Simulation summary

ZnPb2SSe2 in Imm2, No. 44 | GGA-PBEsol | transverse elastic wave velocity in the polycrystal: 1.442 km/s | Debye temperature from elastic wave velocities: 162.2 K
RbIO3 in R3c, No. 161 | LDA | V/N: 16.5 Å³/atom [measured: RbIO3 (Pm-3m): volume 18.47 Å³/atom (diffraction)]
ordered Sr0.5Ca0.5Br in R-3m, No. 166 | HSE | N(E) within ~0.2 eV of EF: 0.308 states/eV per atom | ⟨vF⟩: 4.627 10⁵ m/s
PbGeSeTe in R3m | MVS | directional harmonic mean hole mass ⟨1/mh*⟩⁻¹: 0.165 mₑ